Computed values

FeSi-type RuGe (001) surface, 7.2 Å film; LDA; calculated band-gap energy 0.0 eV; vs measured: bulk RuGe (B20 cubic, P213): band gap 0.15 eV (ceramic, electrical resistivity)
rhombohedral Bi2Se3 (R-3m); PBE+D3(BJ) (remark: doubtful: the gap is so narrow that the bands may be crossed or inverted); calculated band-gap energy 0.1 eV; vs measured: band gap 0.27 eV (tetradymite, 298 K)
Au$_9$HgSn$_2$ (100) surface (C2), 4.4 Å film; r2SCAN; calculated band-gap energy 0.0 eV
CdZnSn2O6 (R3); HSE06; calculated band-gap energy 2.7 eV